Computed values

formula	space group	case	method	remark	transverse elastic wave velocity in the polycrystal [km/s]	Debye temperature from elastic wave velocities [K]	measured
In₃Co₂Mn	P4/mmm	-	DFT (PBEsol)	-	2.396	321.9	-
ZnCu₂GeS₄	Aem2	-	PET-MAD-S 1.6 (machine-learned potential)	-	2.711	341.0	ZnCu2GeS4 (I-42m): Debye temperature = 340 K (polycrystal, from elastic constants, from ultrasonic pulse-echo speeds of sound)
La2FeIr4Ga3	P-4m2	-	r2SCAN meta-GGA	not the ground state	1.833	231.7	-
Cu3AsS3Se	Aem2	-	PET-OMat-S (machine-learned potential)	-	2.456	304.7	-
CuNiCoTi	Pmmm	-	r2SCAN meta-GGA	-	3.471	509.1	-
CoAu2Ga2	P3m1	-	DFT (PBEsol)	-	1.474	196.5	-
CoBaO₂H	P4/mmm	-	DFT (PBEsol)	-	3.379	498.4	-
Al₃NiTi₂	R3̄m	with the lattice vectors of Hf₂NiAl₃	r2SCAN meta-GGA	-	4.296	558.3	-
InFeRh4Al2	P4/mmm	-	DFT (PBEsol)	not the ground state	2.924	405.4	-
ordered Ga₀.₂₅Al₀.₇₅P₀.₇₅As₀.₂₅	R3m	-	r2SCAN meta-GGA	-	4.030	482.6	-
CuCo₉WTa	R3m	-	r2SCAN meta-GGA	-	2.867	423.5	-
IrCaNaH₆	P4₂/mmc	-	MACE-MPA-0 (machine-learned potential)	-	2.561	385.0	-
Ti₂BiNaO₆	C2/m	-	HISS	-	3.054	408.9	-
Co₆BSnPb	P4₂/mmc	-	SevenNet-l3i5 (machine-learned potential)	-	2.124	308.0	-
YbCs₂BrCl₃	Cmcm	-	MACE-MPA-0 (machine-learned potential)	-	1.580	155.2	-
AlGa₄BP₆	P3m1	-	DFT (PBEsol)	-	3.844	478.5	-
Pd₆RhCr	P4/mmm	-	DFT (PBEsol)	not the ground state; doubtful	2.601	358.1	-
BiAgCa₂Te₄	P2/m	-	r2SCAN meta-GGA	-	1.878	197.5	-
MnNiBa₆	P3̄1c	-	r2SCAN meta-GGA	not the ground state	1.265	112.7	-
Co₄W	I4/m	-	r2SCAN meta-GGA	-	2.949	434.4	-
PdIn	C2/m	-	r2SCAN meta-GGA	-	2.115	266.4	-
ordered Mg₀.₅Hg₀.₅S₀.₇₅Se₀.₂₅	Cmm2	-	GAM	-	1.922	215.1	-
BiGd₄SbN₄	P4/mmm	-	r2SCAN meta-GGA	-	1.552	185.5	-
MnGe	P6/mmm	-	DFT (PBEsol)	-	3.532	478.0	-